First-principles data

When theta-CuAl2 (space group I4/mcm) is calculated with optB86b-vdW, the shear modulus (isotropic average) is 39.8 GPa, the E_iso is 106 GPa, the ν_iso is 0.326, the C11 is 179 GPa, the C12 is 65.2 GPa and the C13 is 57.6 GPa. Experiment gives it a shear modulus of 41.4 GPa (4.2 K, ultrasonic pulse-echo), a Young's modulus of 109.9 GPa (theta phase, 4.2 K, pulse-echo-overlap ultrasound) and a Poisson's ratio of 0.34.

We ran r²SCAN on awaruite (FeNi₃) and found that its shear modulus (isotropic average) is 104 GPa, its E_iso is 269 GPa, its ν_iso is 0.287, its C11 is 294 GPa, its C12 is 169 GPa and its C13 is 169 GPa. Experimentally, FeNi3 (Pm-3m) has a C11 of 246 GPa (298 K) and a C12 of 148 GPa (298 K).

We ran vdW-DF-cx on RbBi2 (space group Fd-3m) and found that its compressional wave velocity vp is 2.50 km s⁻¹, its shear wave velocity is 1.21 km s⁻¹ and its θ_Debye is 122 K. Experimentally, it has a Debye temperature of 127 K (single crystal, calorimetric, low-temperature specific heat).

When CeNiC2 (space group Amm2) is calculated with revPBE+D3, the unit-cell edge length a is 3.749 Å, the cell parameter along the b axis is 4.509 Å and the lattice constant c is 5.959 Å. Experimentally, it has a = 3.874, b = 4.546, c = 6.159 Å (orthorhombic Amm2, 293 K, single crystal XRD, on the paper's own axes).